Q: What does r²SCAN give for Ba2SnPbO6 in P4/mmm?
A: The volume is 15.0 Å³ per atom.

Task: estimate the r²SCAN result for δ-WC (ε_biax = +3% in the (0001) plane).
Answer: volume 10.9 Å³ per atom
When unstrained WC (P-6m2) is measured, the volume is 10.38 Å³/atom (diffraction).

Task: estimate the revPBE result for B2 RhZr.
Answer: volume 18.1 Å³ per atom
Measurements on it find a volume of 17.24 Å³/atom (diffraction).

Task: estimate the GGA-PBE result for In3As2Sb in I-4m2.
Answer: volume 31.9 Å³ per atom